DFT results

Formula & Symmetry & System & Functional & Remark & Result & experiment \\
\hline
Ca2BiTaO6 & Amm2 & - & r2SCAN meta-GGA & - & mean electron mass 0.84 m_e & - \\
SnGeSe$_{2}$ & C2 & - & r2SCAN meta-GGA & - & volume 26 Å³/atom & - \\
NaC$_{9}$H$_{7}$O$_{7}$ & P$\bar{1}$ & -1.5% uniaxial strain along [001], other dimensions held & DFT (PBEsol) & doubtful: the cell isn't fully relaxed; without LO-TO splitting & top optical phonon 3353 cm-1 & - \\
Pt$_{2}$VS$_{4}$Te$_{2}$ & C2/m & - & rev-vdW-DF2 & - & energy of formation -0.4 eV/atom & - \\
CrMnF$_{6}$ & R$\bar{3}$ & - & r2SCAN+rVV10 & - & volume 11 Å³/atom & - \\
stannite-type copper zinc germanium selenide & - & +3% uniaxial strain along [110], other dimensions held & HISS+SOC & - & calculated smallest direct gap 1.178 eV; energy relative to the unstrained cell 7.047 meV/atom; uniaxial stress, positive in tension 3.374 GPa & unstrained Cu2ZnGeSe4 (I-4): band gap = 1.38 eV (powder, diffuse reflectance) \\
Ti6C3S2 & C2/m & +1% biaxial strain in the (100) plane & r2SCAN meta-GGA & - & longest distance from C to its first shell of neighbours 2.174 Å; strain normal to the (100) plane -0.696 % & - \\
SnPd & Pnma & - & r2SCAN meta-GGA & - & reflectance at 589 nm 59.84 %; refractive index at 589 nm 3.091; extinction coefficient at 589 nm 3.749; refractive index at 193 nm 1.172; extinction coefficient at 193 nm 1.931 & - \\
Nb$_{2}$PtS$_{4}$Se$_{2}$ & C2/m & +2.4% biaxial strain in the (010) plane & HISS & - & calculated band gap 0.0 eV & - \\
HgCdSSe & Pmm2 & - & DFT-LDA & - & volume 26 Å³/atom & - \\
LaSb$_{2}$ (lanthanum diantimonide) & P4/nmm & - & r2SCAN meta-GGA & doubtful: it relaxed to a cell whose proportions differ from the given one's by over 8% & energy of formation -0.9 eV/atom & LaSb2 (Cmce): formation enthalpy = -276 kJ/mol (300 K, direct-reaction isoperibol calorimetry) \\
CrPd2 & Cmcm & - & r2SCAN meta-GGA & not the ground state & net moment 1.3 μB/atom & - \\
Ga$_{3}$Pd$_{2}$RhSc$_{3}$ & P$\bar{6}$2m & - & r2SCAN meta-GGA & - & density of states within about 0.2 eV of the Fermi level 0.603 states/eV per atom & - \\
SiF4 & C2/c & - & r2SCAN meta-GGA & - & mean electron mass 0.65 m_e & - \\
GaCr$_{2}$N & P6$_{3}$/mmc & - & DFT (PBEsol) & - & density of states within about 0.2 eV of the Fermi level 1.003 states/eV per atom; spin polarisation near the Fermi level 10.53 %; largest spin moment on one atom 0.322 μB & ordered moment = 1.56 μB (for Cr, 6 K, neutron powder diffraction) \\
K$_{3}$CsS$_{2}$ & P$\bar{4}$m2 & on the lattice of CsRb3S2 & r2SCAN meta-GGA & - & hole mass (harmonic mean over directions) 2.700 m_e; shear modulus (Hill average) 5.23 GPa; Young's modulus (Hill average) 13.65 GPa; elastic constant C11 19.86 GPa; elastic constant C12 10.33 GPa & - \\